We ran DFT-PBEsol on Ba2NbTiO6 in P4/mmm (+2% biaxial strain in the (110) plane) and found that its atomic volume is 13.5 A^3/atom.
We ran PBE+D3(BJ) on W3MoS8 in P-6m2 (+1.5% biaxial strain in the (0001) plane) and found that its atomic volume is 17.8 A^3/atom.
We ran SevenNet-l3i5 (machine-learned potential) on Pt₄PbBi₂Sb in Pmm2 (under biaxial strain of +3% in the (001) plane) and found that its atomic volume is 23.5 A^3/atom.
Measurements on NiTa2O6 (P42/mnm) find a volume of 11.33 Å³/atom (diffraction). When nickel tantalate in P4₂/mnm (ISPIN = 1) is calculated with DFT (LDA), the atomic volume is 10.8 A^3/atom.